{"compound": "CsVMo2O8", "space_group": "P-3m1", "method": "SCAN", "volume per atom [Å³/atom]": 19, "experiment": "volume = 18.45 Å³/atom (diffraction)"}
{"compound": "WGeSi", "space_group": "I4mm, no. 107", "method": "r2SCAN meta-GGA", "volume per atom [Å³/atom]": 14}
{"compound": "beta-Li3VO4", "method": "BLYP", "volume per atom [Å³/atom]": 11, "experiment": "volume = 10.65 Å³/atom (diffraction)"}
{"compound": "TaAs2", "space_group": "C2/m, no. 12", "method": "DFT (PBEsol)", "volume per atom [Å³/atom]": 18}